DFT results

tetragonal As1 Li1 O5 Th3 (P4/nmm, no. 129) by DFT-r2SCAN -> V/N 15.8 Å3/atom
trigonal Br2 Cl1 In1 Tl2 (P-3m1, no. 164) by r2SCAN+rVV10 -> V/N 29.5 Å3/atom
tetragonal Ba4 Ge1 I1 N1 (I4mm, no. 107) by DFT-r2SCAN -> V/N 35.8 Å3/atom
trigonal ordered Ga0.5Al0.5 (P-3m1, no. 164) by DFT-r2SCAN -> V/N 16.9 Å3/atom
tetragonal Ba2 I6 Sr1 (I4/mmm, no. 139) by r2SCAN+rVV10 -> V/N 45.2 Å3/atom
monoclinic As10 P4 Sr3 (P2_1/c, no. 14) by r2SCAN+rVV10 -> V/N 25.4 Å3/atom
trigonal Ac3 Os1 (P-3m1, no. 164) by DFT-PBEsol -> V/N 37.5 Å3/atom
orthorhombic Au1 Na2 Sb1 (Cmcm, no. 63) by DFT-HSE06 -> V/N 26.1 Å3/atom [lab value: volume 25.62 Å³/atom (diffraction)]
monoclinic F12 Hg3 K2 Sn2 (C2/m, no. 12) by r2SCAN+rVV10 -> V/N 16.2 Å3/atom
hexagonal Ga2 La1 Pd3 (P6/mmm, no. 191) by DFT-r2SCAN -> V/N 18.3 Å3/atom
CaY2Te3 (C2/m) by r2SCAN+rVV10 -> V/N 29.6 Å3/atom
orthorhombic Ba2 Hf1 O6 Sb1 (Cmmm, no. 65) by DFT-r2SCAN -> V/N 14.9 Å3/atom
trigonal Sb7 Ti4 Zr6 (P-31m, no. 162) by DFT-r2SCAN -> V/N 21.0 Å3/atom
monoclinic Cs4 F10 Pb3 (Pc, no. 7) by DFT-r2SCAN -> V/N 23.2 Å3/atom
ZnBe2Cl6 (Ibam) by r2SCAN+rVV10 -> V/N 23.1 Å3/atom
orthorhombic CHF (Amm2, no. 38) by r2SCAN+D4 -> V/N 8.2 Å3/atom
Li2LuNi (Cmcm) by DFT-PBEsol -> V/N 19.4 Å3/atom
rhombohedral Au1 F2 Li1 (R-3m, no. 166) by DFT-r2SCAN -> V/N 11.9 Å3/atom
orthorhombic strontium iodide (Pca2_1, no. 29) by r2SCAN+rVV10 -> V/N 41.8 Å3/atom [lab value: SrI2 (Pbca): volume 41.45 Å³/atom (diffraction)]
hexagonal N2 Ti1 V1 (P6_3/mmc, no. 194) by DFT-r2SCAN -> V/N 9.1 Å3/atom
trigonal Ca1 H1 Li2 N1 (P3m1, no. 156) by DFT-r2SCAN -> V/N 12.5 Å3/atom
InBF4 (F-43m) by r2SCAN+rVV10 -> V/N 17.3 Å3/atom [lab value: InBF4 (Pnma): volume 16.09 Å³/atom (diffraction)]
monoclinic C1 I1 Lu1 (C2/m, no. 12) by r2SCAN+rVV10 -> V/N 22.9 Å3/atom
monoclinic Cl2 Se3 Tl2 (C2, no. 5) by r2SCAN+rVV10 -> V/N 29.6 Å3/atom